{"compound": "double perovskite MgO6Pb2Te", "space_group": "Fm-3m", "system": "under biaxial strain of -0.5% in the (001) plane", "method": "CHGNet 0.3.0 (machine-learned potential)", "remark": "without LO-TO splitting", "highest zone-center phonon frequency [cm⁻¹]": 722, "experimental value": "unstrained MgO6Pb2Te (Fm-3m): highest zone-centre phonon 761 cm⁻¹ (powder, Raman)"}
{"compound": "LiDy4MnCd2", "space_group": "R-3m", "method": "SevenNet-l3i5 (machine-learned potential)", "remark": "without LO-TO splitting", "highest zone-center phonon frequency [cm⁻¹]": 214}
{"compound": "Al5NbTi2", "space_group": "Pmm2", "method": "PET-OMAD-S (machine-learned potential)", "remark": "without LO-TO splitting", "highest zone-center phonon frequency [cm⁻¹]": 351}
{"compound": "GeNi3Si2Ti3", "space_group": "P-62m", "method": "MACE-MPA-0 (machine-learned potential)", "remark": "without LO-TO splitting", "highest zone-center phonon frequency [cm⁻¹]": 374}
{"compound": "AlCo6Ta", "space_group": "P4/mmm", "method": "SevenNet-l3i5 (machine-learned potential)", "remark": "without LO-TO splitting", "highest zone-center phonon frequency [cm⁻¹]": 282}
{"compound": "InN3Sc2", "space_group": "Immm", "method": "PET-OMAD-S (machine-learned potential)", "remark": "without LO-TO splitting", "highest zone-center phonon frequency [cm⁻¹]": 543}
{"compound": "Al4As5Ga2P", "space_group": "Cm", "method": "MACE-MPA-0 (machine-learned potential)", "remark": "without LO-TO splitting", "highest zone-center phonon frequency [cm⁻¹]": 390}
{"compound": "CdI2-type platinum dioxide", "system": "under biaxial strain of +2.4% in the (0001) plane", "method": "PET-MAD-S 1.6+D3(BJ) (machine-learned potential)", "remark": "without LO-TO splitting", "highest zone-center phonon frequency [cm⁻¹]": 549, "experimental value": "unstrained PtO2 (α, P-3m1): highest zone-centre phonon 560 cm⁻¹ (Eg, highest of Raman-active modes only, Raman scattering)"}
{"compound": "NaCl-type indium monotelluride", "system": "under biaxial strain of -1% in the (001) plane", "method": "SevenNet-0 (machine-learned potential)", "remark": "without LO-TO splitting", "highest zone-center phonon frequency [cm⁻¹]": 62}
{"compound": "GeO4Sn", "space_group": "P21/c", "system": "under biaxial strain of +1.6% in the (001) plane", "method": "DFT-PBEsol", "remark": "without LO-TO splitting", "highest zone-center phonon frequency [cm⁻¹]": 671}
{"compound": "BaCaHf2O6", "space_group": "Amm2", "method": "DFT (LDA)", "remark": "without LO-TO splitting", "highest zone-center phonon frequency [cm⁻¹]": 822}
{"compound": "NiSi", "space_group": "Pmmn", "system": "-1.2% uniaxial strain along [010]", "method": "DFT (LDA)", "remark": "without LO-TO splitting", "highest zone-center phonon frequency [cm⁻¹]": 432, "experimental value": "NiSi (Pnma): highest zone-centre phonon 398 cm⁻¹ (film, Raman scattering at room temperature)"}
{"compound": "t-zirconia", "system": "-1% uniaxial deformation along [001]", "method": "DFT-PBEsol", "remark": "without LO-TO splitting", "highest zone-center phonon frequency [cm⁻¹]": 652, "experimental value": "unstrained ZrO2 (tetragonal, P42/nmc): highest zone-centre phonon 648 cm⁻¹ (powder, Raman spectroscopy)"}
{"compound": "GeSi", "space_group": "F-43m", "system": "cell parameters taken from SiSn", "method": "DFT (r2SCAN)", "remark": "without LO-TO splitting", "highest zone-center phonon frequency [cm⁻¹]": 319, "experimental value": "Si0.5Ge0.5 (diamond-type random alloy, Fd-3m): highest zone-centre phonon 490 cm⁻¹ (film, 300 K, Raman scattering)"}
{"compound": "Al5As5InP", "space_group": "Cm", "method": "GFN1-xTB (tight binding)", "remark": "without LO-TO splitting", "highest zone-center phonon frequency [cm⁻¹]": 411}
{"compound": "magnesium fluoride", "space_group": "Pbcn", "method": "DFT-PBE", "remark": "without LO-TO splitting", "highest zone-center phonon frequency [cm⁻¹]": 502, "experimental value": "MgF2 (rutile, P42/mnm): highest zone-centre phonon 511.2 cm⁻¹ (single crystal, 300 K, Raman spectroscopy)"}
{"compound": "Zn3SSeTe", "space_group": "P3m1", "method": "SevenNet-0 (machine-learned potential)", "remark": "without LO-TO splitting", "highest zone-center phonon frequency [cm⁻¹]": 258}
{"compound": "Pb2TiSnO6", "space_group": "P4/mmm", "method": "MACE-MPA-0 (machine-learned potential)", "remark": "without LO-TO splitting", "highest zone-center phonon frequency [cm⁻¹]": 704}
{"compound": "TaCo2Al", "space_group": "P4/mmm", "method": "DFT-PBE", "remark": "without LO-TO splitting", "highest zone-center phonon frequency [cm⁻¹]": 334}
{"compound": "Si2VW", "space_group": "Pmmm", "method": "DFT-PBE", "remark": "without LO-TO splitting", "highest zone-center phonon frequency [cm⁻¹]": 405}
{"compound": "HfMoS4", "space_group": "P2/m", "method": "PBE+D3(BJ)", "remark": "without LO-TO splitting", "highest zone-center phonon frequency [cm⁻¹]": 361}
{"compound": "tin ditelluride", "space_group": "Fd-3m", "method": "DFT-PBE", "remark": "without LO-TO splitting", "highest zone-center phonon frequency [cm⁻¹]": 148}
{"compound": "BaCaNb2O6", "space_group": "P4mm", "method": "MACE-MPA-0 (machine-learned potential)", "remark": "without LO-TO splitting", "highest zone-center phonon frequency [cm⁻¹]": 581}
{"compound": "zinc-blende BeS", "space_group": "F-43m", "system": "-2% uniaxial strain along [001]", "method": "PBEsol+D3(BJ)-ATM", "remark": "without LO-TO splitting", "highest zone-center phonon frequency [cm⁻¹]": 602}
{"compound": "cubic perovskite rubidium magnesium fluoride", "method": "DFT-PBE", "remark": "without LO-TO splitting", "highest zone-center phonon frequency [cm⁻¹]": 366}
{"compound": "zinc-blende aluminum antimonide", "method": "PBE+D3", "remark": "without LO-TO splitting", "highest zone-center phonon frequency [cm⁻¹]": 309, "experimental value": "highest zone-centre phonon 319 cm⁻¹ (infrared reststrahlen reflectivity)"}
{"compound": "Sr2MoTiO6", "space_group": "P4/mmm", "method": "PET-OMat-S (machine-learned potential)", "remark": "without LO-TO splitting", "highest zone-center phonon frequency [cm⁻¹]": 665}
{"compound": "fluorite calcium fluoride", "system": "+1.5% [110] uniaxial strain, lateral dimensions fixed", "method": "DFT (r2SCAN)", "remark": "without LO-TO splitting", "highest zone-center phonon frequency [cm⁻¹]": 324, "experimental value": "unstrained CaF2 (fluorite, Fm-3m): highest zone-centre phonon 323 cm⁻¹ (single crystal, 300 K, Raman spectroscopy)"}
{"compound": "BaCaHfTiO6", "space_group": "F-43m", "method": "DFT (r2SCAN)", "remark": "without LO-TO splitting", "highest zone-center phonon frequency [cm⁻¹]": 842}
{"compound": "β-Ge3N4", "space_group": "P63/m", "method": "DFT-PBE", "remark": "without LO-TO splitting", "highest zone-center phonon frequency [cm⁻¹]": 856, "experimental value": "Ge3N4 (Fd-3m): highest zone-centre phonon 854 cm⁻¹ (polycrystal, Raman)"}
{"compound": "GeMgO6Zn3", "space_group": "R3m", "method": "rigid-ion Morse (force field)", "remark": "without LO-TO splitting", "highest zone-center phonon frequency [cm⁻¹]": 831}
{"compound": "hcp Ru", "space_group": "P63/mmc", "method": "DFT-PBE", "remark": "without LO-TO splitting", "highest zone-center phonon frequency [cm⁻¹]": 252}